HfSiC2 (space group P3m1), P3m1-ordered, unlike-pair fraction 25% / optB88-vdW / average volume per atom 13 Å^3/atom
LiAgTa2O6 (space group R32), +3% biaxial strain in the (0001) plane, other dimensions held / PET-OMat-S (machine-learned potential) / elastic strain energy 19.36 meV atom⁻¹ / mean biaxial stress (tension positive) 8.069 GPa
SiC3 (space group Imm2), +1% uniaxial strain parallel to [100] / GFN1-xTB (tight binding) / me* 0.74 m0
Ba2CaAs2 (space group Cmc21), +3.6% biaxial strain in the (001) plane / PET-MAD-S 1.6 (machine-learned potential) / average volume per atom 37 Å^3/atom
rhombohedral GeTe, -0.8% (0001) biaxial strain / DFT-PBE / elastic strain energy 1.154 meV atom⁻¹ / mean biaxial stress (tension positive) -0.733 GPa
rock-salt TiN (space group Fm-3m), -1% (110) biaxial strain / GFN1-xTB (tight binding) / elastic strain energy 2.068 meV atom⁻¹ / mean biaxial stress (tension positive) -3.972 GPa
Mg-Mn compound Mg7Mn (space group Fm-3m) / r2SCAN+rVV10 (remark: not the ground state) / near-Fermi-level density of states (DOS, window half-width ≈ 0.2 eV) 0.560 states/eV per atom / DOS spin polarization near EF -27.61 % / largest atomic spin magnetic moment 4.170 μB
Ag-Sn compound AgSn (space group Pm-3m) / DFT (LDA) (remark: doubtful) / mean carrier speed at the Fermi energy 11.62 10⁵ m/s
strontium titanium nitride SrTiN2 (space group P4/nmm) / AM05 / ΔHf -1.7 eV per atom
Ge2HfN4 (space group Pm), +3% (010) biaxial strain / DFT-PBEsol / me* 0.28 m0
antiperovskite Cr3GaN, +1% (001) biaxial strain / DFT-PBEsol / near-Fermi-level density of states (DOS, window half-width ≈ 0.2 eV) 1.018 states/eV per atom / elastic strain energy 3.616 meV atom⁻¹ / mean biaxial stress (tension positive) 5.426 GPa
tungsten molybdenum nitride WMoN2 (space group Pmc21), -0.8% (010) biaxial strain / PET-MAD-S 1.6 (machine-learned potential) / average volume per atom 10 Å^3/atom
Pb4SSeTe2 (space group P3m1) / DFT-r2SCAN / average volume per atom 39 Å^3/atom
B2 PdAl / DFT-r2SCAN / D_calc 7.793 g/cm^3 / mean distance to the closest neighbouring atom 2.643 Å / a 3.052 Å / mean distance d_avg of the 8 nearest atoms from the Pd site 2.643 Å [expt.: density = 7.812 g/cm³ (cubic, phase stable above 1128 K, X-ray), a = 3.049 Å (CsCl type, phase stable above 1128 K)]
platinum palladium nickel silicide Pt3Pd4NiSi8 (space group Pm) / DFT-PBE / computed bandgap energy 0.0 eV
cubic perovskite BaZrO3, -2.4% uniaxial strain parallel to [110] / DFT-r2SCAN / average volume per atom 15 Å^3/atom [expt.: unstrained BaZrO3 (Pm-3m): volume = 14.73 Å³/atom (diffraction)]
cubic CaTiO3 / SevenNet-0 (machine-learned potential) / average volume per atom 12 Å^3/atom [expt.: CaTiO3 (Pnma): volume = 11.17 Å³/atom (298 K, diffraction)]
β-FePO4 / DFT-r2SCAN (remark: not the ground state) / average volume per atom 16 Å^3/atom [expt.: FePO4 (P3121): volume = 13.94 Å³/atom (diffraction)]
AlB2PAs2 (space group P3m1) / DFT-r2SCAN / me* 0.36 m0
SnSiO4 (space group P2) / DFT-PBEsol / hole effective mass (harmonic mean over directions) 5.372 m0
Sc2InGa2N5 (space group R-3m) / DFT-PBE / hole effective mass (harmonic mean over directions) 0.703 m0
sodium indium zirconium oxide NaInZr2O6 (space group P4/mmm) / DFT-PBEsol / average volume per atom 14 Å^3/atom
Ti3Al (space group P63/mmc), -1.5% biaxial strain in the (0001) plane / MACE-MPA-0 (machine-learned potential) / elastic strain energy 6.720 meV atom⁻¹ / mean biaxial stress (tension positive) -4.423 GPa
cesium bismuth tantalum chloride Cs4BiTaCl12 (space group R-3m), +1% (0001) biaxial strain / WC / computed min. direct gap 1.127 eV
ZrSi5C6 (space group P31m) / PET-OMAD-S+D3(BJ) (machine-learned potential) / ΔHf -0.2 eV per atom
In2Ga2SSe3 (space group P3m1) / PBE+D4 / me* 0.10 m0
barium zirconium titanium oxide Ba2ZrTiO6 (space group Fm-3m), +2% uniaxial strain parallel to [001] / GW (G0W0 from PBE) / computed bandgap energy 3.8 eV [expt.: unstrained Ba2ZrTiO6 (alloy, Pm-3m): band gap = 3.3 eV (diffuse reflectance)]
lead titanium sulfide PbTiS3 (space group Pm-3m) / PW91 / computed bandgap energy 0.0 eV
cadmium zinc fluoride CdZnF4, two-dimensional crystal, +3.6% uniaxial strain along the shortest lattice vector / PW91 / computed min. direct gap 4.069 eV
zinc cadmium oxide Zn2CdO3 (space group Cmc21), +3% (001) biaxial strain / DFT-PBE / longest O bond length in the first coordination shell 2.291 Å / out-of-plane strain normal to (001) -3.610 %
GeSn5N8 (space group F-43m), +3% uniaxial strain parallel to [001] / DFT-r2SCAN / computed bandgap energy 0.6 eV
AgLi3H8N4 (space group I-4), +3% (001) biaxial strain / DFT-PBEsol / elastic strain energy 1.711 meV atom⁻¹ / mean biaxial stress (tension positive) 1.375 GPa